Computed values

We ran HSE06@PBE on orthorhombic KBiHf2O6 (Amm2, no. 38) and found that its theoretical band gap is 5.2 eV.
When Pb2TiMnO6 (P4/mmm) is calculated with revPBE, the magnetic moment is 0.3 μB per atom.
We ran PBE+SOC on NiAs-type BaO (P63/mmc, no. 194) (-0.5% biaxial strain in the (0001) plane) and found that its volume is 21 Å³ per atom.
We ran MS2 on tetragonal Re2Al (I4/mmm, no. 139) and found that its volume is 14 Å³ per atom.
We ran GFN1-xTB (tight binding) on tetragonal In3PAs2 (I-4m2, no. 119) (remark: without LO-TO splitting) and found that its highest zone-center phonon is 331 cm⁻¹.
When In4Se3S (P-6m2) is calculated with PBE+D3(BJ), the electron effective mass is 0.08 electron masses.
We ran DFT-PBE on rhombohedral ordered LiTa0.5Nb0.5O3 (R-3, no. 148) (-0.75% uniaxial strain along [1-100]) and found that its volume is 11 Å³ per atom.
We ran DFT-PBE on rhombohedral PtNi3Si4 (R3, no. 146) and found that its formation energy is -0.3 eV per atom.
We ran rVV10 on monoclinic TiFeTe4 (P2/m, no. 10) and found that its magnetic moment is 0.0 μB per atom.
When tetragonal TiRhCoAl (P4mm, no. 99) is calculated with DFT-PBE, the lattice constant a is 3.035 Å, the lattice constant c is 5.812 Å, the density is 7.341 g/cm³ and the mean distance to the nearest neighbour is 2.561 Å.
When tetragonal Cu3In3Sn2 (P4mm, no. 99) is calculated with DFT-r2SCAN, the lattice constant a is 3.167 Å, the lattice constant c is 15.93 Å, the density is 8.030 g/cm³ and the mean distance to the nearest neighbour is 2.868 Å.
When H-phase Ti2CS (at 8 GPa) is calculated with DFT-PBE, the density of states within about 0.2 eV of the Fermi level is 0.249 states/eV per atom.
When anatase TiO2 (I41/amd) (+0.5% biaxial strain in the (110) plane) is calculated with PET-OMAD-S (machine-learned potential), the volume is 11 Å³ per atom. Experiment gives unstrained TiO2 (I41/amd) a volume of 12.01 Å³/atom (diffraction).
We ran PET-OMat-S (machine-learned potential) on Al4Ga3N5As2 (R3m) and found that its volume is 14 Å³ per atom.
When pyrite-type MgO2 (+0.5% biaxial strain in the (110) plane) is calculated with DFT (LDA), the density is 3.408 g/cm³, the mean distance to the nearest neighbour is 1.669 Å, the shortest distance from O to its first shell of neighbours is 1.476 Å, the longest distance from O to its first shell of neighbours is 1.477 Å and the strain normal to the (110) plane is -0.322 %. In the lab, unstrained MgO2 (Pa-3) shows a density of 3.3 g/cm³.
We ran rev-vdW-DF2 on rhombohedral FeCl2 (R-3m, no. 166) (-0.75% biaxial strain in the (0001) plane) and found that its density of states within about 0.2 eV of the Fermi level is 0.777 states/eV per atom, its mean Fermi velocity is 1.550 10⁵ m/s, its spin polarisation near the Fermi level is -100 %, its largest spin moment on one atom is 3.493 μB, its energy relative to the unstrained cell is 0.780 meV/atom and its mean in-plane stress, positive in tension is -0.687 GPa. As measured, unstrained FeCl2 (CdCl2 type, R-3m) has an ordered moment of 4.5 μB (for Fe, extrapolated to 0 K).